Simulation summary

Task: estimate the PBE+U result for monoclinic CaVF₅ (C2/c).
Answer: average volume per atom 15.2 Å^3/atom

Q: What does rSCAN give for rhodium metal?
A: The average volume per atom is 13.9 Å^3/atom.
In the lab, Rh (Fm-3m) shows a volume of 13.75 Å³/atom (diffraction).

Task: estimate the PET-OMat-S (machine-learned potential) result for orthorhombic InGaAlSb₃ (Imm2) ((100) in-plane biaxial strain of +2%, no out-of-plane cell relaxation) (remark: without LO-TO splitting).
Answer: highest optical phonon frequency at Γ 294 1/cm

Q: What does MACE-MPA-0 (machine-learned potential) give for a sheet of SnPt2SSe5 (+1% uniaxial strain in its plane, at right angles to a shortest lattice vector, other dimensions held)?
A: The energy relative to the unstrained structure is 0.849 meV per atom and the uniaxial membrane stress (negative in compression) is 0.675 N/m.

Q: What does DFT (PBEsol) give for zircon-type scandium orthophosphate (I4₁/amd) (under uniaxial strain of +1.5% in the [110] direction, other dimensions fixed)?
A: The computed bandgap is 4.60 eV.
In the lab, unstrained ScPO4 (I41/amd) shows an optical gap of 7.5 eV (powder, exciton peak in VUV luminescence excitation spectrum).

Task: estimate the MACE-MPA-0 (machine-learned potential) result for monoclinic SnSiO₄ (C2) (uniaxial strain ∥ [010]: -0.75%).
Answer: average volume per atom 18.7 Å^3/atom

Task: estimate the RPBE result for otavite (CdCO3) (R-3c) (remark: without LO-TO splitting).
Answer: highest optical phonon frequency at Γ 1346 1/cm
Experiment gives it a highest zone-centre phonon of 1393 cm⁻¹ (powder, Raman at ambient conditions).

Q: What does DFT (PBE) give for rhombohedral ZnSnAsSb (R3m) (uniaxial strain ∥ [11̄00]: -1%)?
A: The computed bandgap is 0.00 eV.

Q: What does MACE-MPA-0 (machine-learned potential) give for monoclinic LaYNb₂O₈ (C2) (remark: without LO-TO splitting)?
A: The highest optical phonon frequency at Γ is 767 1/cm.

Task: estimate the PET-OMat-S (machine-learned potential) result for monoclinic Mg₃Cd₄SeTe₆ (Cm) (under biaxial strain of -1% in the (001) plane).
Answer: average volume per atom 34.2 Å^3/atom

Task: estimate the PBE+U result for orthorhombic FeB₄O₇ (Cmcm).
Answer: magnetic moment 0.00 Bohr magnetons per atom

Task: estimate the PBE+D3(BJ) result for monoclinic SnHfS₂Se₂ (P2/m).
Answer: length of lattice vector a 5.955 Å, lattice parameter b 3.693 Å, unit cell dimension c 6.453 Å, ρ_calc 6.077 g/cm3, average nearest-neighbor distance 2.603 Å and β angle of the conventional unit cell 91.59 deg